First-principles data

GGA-PBEsol gives B1 In1 N4 Sc2 (space group R3̄m, No. 166) a volume per atom of 10.1 Å3/atom.
r²SCAN predicts that TlSe-type InGaSe2 (space group I4/mcm) (-4.5% biaxial strain in the (100) plane) has an E(ε) − E(0) of 25.96 meV per atom and a direction-averaged in-plane stress σip (positive for tension) of -3.670 GPa.
HSE06@PBE gives Al2 Ga1 N3 (space group Immm, No. 71) (-0.8% axial strain in the [100] direction) a theoretical min. direct gap of 4.214 eV. As measured, Al2 Ga1 N3 (alloy, P63mc) has a band gap of 4.87 eV (film, optical transmittance and reflectance).
GGA-PBEsol gives ordered W₀.₂₅Mo₀.₇₅ (space group P4/mmm, No. 123) (+1.5% (001) biaxial strain) an a of 3.181 Å, a c-axis lattice parameter of 6.209 Å, a ρ of 12.47 g/cm³, a ⟨dNN⟩ of 2.732 Å, a minimum first-shell coordination distance d_min of W of 2.735 Å and a longest W–neighbour distance in the first coordination sphere of 2.735 Å.
GGA-PBEsol predicts that Pd3Ir (space group C2/c) (on the lattice of Pd3Ni) has a theoretical bandgap energy of 0.00 eV.
DFT-LDA predicts that ordered MoSSe₀.₅Te₀.₅ (space group P3m1, No. 156) (-2.4% (0001) biaxial strain) has a directional harmonic mean hole mass ⟨1/mh*⟩⁻¹ of 0.687 m_0, an E(ε) − E(0) of 18.26 meV per atom and a direction-averaged in-plane stress σip (positive for tension) of -6.521 GPa.
PET-MAD-S 1.6 (machine-learned potential) predicts that C4 Ti5 W3 (space group R3m, No. 160) (+1% (0001) biaxial strain) has an E(ε) − E(0) of 2.989 meV per atom and a direction-averaged in-plane stress σip (positive for tension) of 3.709 GPa.
EAM (force field) gives Ag2 Mo5 (space group Fmmm, No. 69) (-1.5% (001) biaxial strain) an E(ε) − E(0) of 8.600 meV per atom and a direction-averaged in-plane stress σip (positive for tension) of -5.768 GPa.
PW91 gives NbC (niobium carbide) (space group P6₃/mmc, No. 194) a volume per atom of 11.3 Å3/atom. In experiments on NbC (Fm-3m), the volume is 11.16 Å³/atom (diffraction).
MACE-MPA-0 (machine-learned potential) gives ordered GaP₀.₂₅As₀.₂₅Sb₀.₅ (space group Cm, No. 8) (-3% (001) biaxial strain) an E(ε) − E(0) of 14.46 meV per atom and a direction-averaged in-plane stress σip (positive for tension) of -3.061 GPa.
vdW-DF-cx gives ordered Sb₂Se₀.₅S₂.₅ (space group P2₁/m, No. 11) a theoretical bandgap energy of 0.89 eV.
GGA-PBE predicts that Co1 Pt1 Ru1 Si6 (space group Imm2, No. 44) (-0.5% (100) biaxial strain) has an a of 3.901 Å, a b-axis lattice constant of 5.896 Å, a c-axis lattice parameter of 11.46 Å, a ρ of 6.596 g/cm³, a ⟨dNN⟩ of 2.357 Å and a minimum first-shell coordination distance d_min of Ru of 2.440 Å.